First-principles data

According to DSH, SrGeF [#166] has a calculated minimum vertical band gap of 1.211 eV.
According to r2SCAN meta-GGA, KLiCrO₄ (potassium lithium chromium oxide) [#82] (under biaxial strain of +2% in the (001) plane) has a volume per atom of 17.6 Å3/atom. Experimentally, unstrained KLiCrO4 (Pna21) has a volume of 15.01 Å³/atom (diffraction).
At the MACE-MPA-0 (machine-learned potential) level, SrPdP (strontium palladium phosphide) [#194] shows an elastic stiffness coefficient c44 of 27.45 GPa, a ν_VRH of 0.319, a vL (polycrystal) of 4.535 km/s, a polycrystalline shear wave velocity of 2.337 km/s and a ΘD (elastic) of 277.2 K.
At the MACE-MPA-0 (machine-learned potential) level, AgCuCdSiS₄ [#82] shows a lowest zone-center optical phonon frequency (negative if imaginary) of 41.51 cm^-1.
According to r2SCAN meta-GGA, Ca₃Sc₂O₇ (calcium scandium oxide) [#139] (lattice parameters set to Ba₃Sc₂O₇ values) (remark: doubtful: the average over energy may be far from the value at the Fermi level itself, and can even change the other way) has an average DOS within approximately ±0.4 eV of the Fermi level of 0.949 states/eV per atom.
At the optPBE-vdW level, the Pd-Ni-Sn compound Pd₆NiSn [#123] (lattice parameters set to Pd₆NiGa values) shows an average DOS within approximately ±0.2 eV of the Fermi level of 1.306 states/eV per atom.
At the r2SCAN+rVV10 level, NaIn₄I₅ (sodium indium iodide) [#166] (under biaxial strain of +1.2% in the (0001) plane) shows a strain energy per atom of 0.447 meV/atom and a ⟨σ∥⟩ (tension positive) of 0.151 GPa.
According to r2SCAN meta-GGA, the Nb-Pt-Zn compound NbPt₆Zn [#123] has an a-axis length of 3.954 angstrom, a c lattice constant of 7.796 angstrom, a calculated density of 18.10 g cm⁻³ and an average nearest-neighbor distance of 2.771 angstrom.